Formula	Space group	Case	Functional	Remark	ΔHf [eV/atom]	experimental value
hexagonal NbZrN₂	P6̄m2	-	DFT (r2SCAN)	doubtful: it includes the strain energy of another functional's geometry	-1.57	-
chalcopyrite CdSnAs2	I-42d	-	DFT (r2SCAN)	-	-0.20	formation enthalpy = -60.7 kJ/mol
orthorhombic SrCaSn	Pnma	-	revTPSS	doubtful: it includes the strain energy of another functional's geometry	-0.73	-
orthorhombic NbMo₂ReS₈	Pmm2	-	rev-vdW-DF2	-	-0.94	-
PbSnSSe	R3m	-	DFT (PBEsol)	-	-0.49	-
orthorhombic WMoTe₄	Pmma	two-dimensional (2D) nanosheet, number of layers: 1	SevenNet-0 (machine-learned potential)	doubtful: it includes the strain energy of another functional's geometry	-0.27	-
cubic palladium diselenide (PdSe₂)	Pa3̄	-	optB88-vdW	doubtful: it includes the strain energy of another functional's geometry	-0.20	-
orthorhombic hafnium titanate (HfTiO₄)	Pmmm	-	SevenNet-0 (machine-learned potential)	-	-3.28	HfTiO4 (orthorhombic alpha-PbO2 type, disordered, Pbcn): formation enthalpy = -2034 kJ/mol (powder, 298 K, oxide-melt solution calorimetry with tabulated oxide enthalpies)
monoclinic cesium strontium bromide (CsSrBr₃)	Cm	-	PBEsol+SOC	doubtful: it includes the strain energy of another functional's geometry	-2.12	-
MgCd5S3Te3	Pm	-	LAK	doubtful: it includes the strain energy of another functional's geometry	-0.84	-
monoclinic Co₆Pd	C2/m	-	MACE-MPA-0 (machine-learned potential)	-	0.05	-
triclinic RbAgIn₂Br₈	P1̄	-	r2SCAN+D3(BJ)	doubtful: it includes the strain energy of another functional's geometry	-1.24	-
monoclinic Na₂BiSbO₄	C2	-	PBE+D3	doubtful: it includes the strain energy of another functional's geometry	-1.43	-
tetragonal CaPd₂As₂	I4/mmm	-	DFT (LDA)	doubtful: it includes the strain energy of another functional's geometry	-0.77	-
4H-cadmium(II) iodide	-	two-dimensional (2D) nanosheet, number of layers: 1	r2SCAN+rVV10	doubtful: it includes the strain energy of another functional's geometry	-0.90	-
BiSbI6	R3	sheet, 1 layer	PBE+D3(BJ)	-	-0.66	-
orthorhombic Ti₂MoSi₆	C222	-	DFT (PBEsol)	-	-0.65	-
triclinic SnGe₂S₄O₂	P1	-	DFT (PBEsol)	-	-0.67	-
BiFeO3	R3c	-	DFT (PBEsol)	not the ground state	-1.26	-
Ti2NbCN2	Imm2	-	MACE-MPA-0 (machine-learned potential)	-	-1.30	-
rhombohedral ScAlSb₂	R3m	-	SCAN	doubtful: it includes the strain energy of another functional's geometry	-0.31	-
monoclinic Mg₈S₆TeSe	Pm	-	MACE-MPA-0 (machine-learned potential)	-	-1.32	-
monoclinic Bi₂Sb₂Te₅Se	Cm	-	DFT (r2SCAN)	doubtful: it includes the strain energy of another functional's geometry	-0.21	-
monoclinic Mg₅Zn₃S₆SeTe	Cm	-	DFT (PBEsol)	-	-1.07	-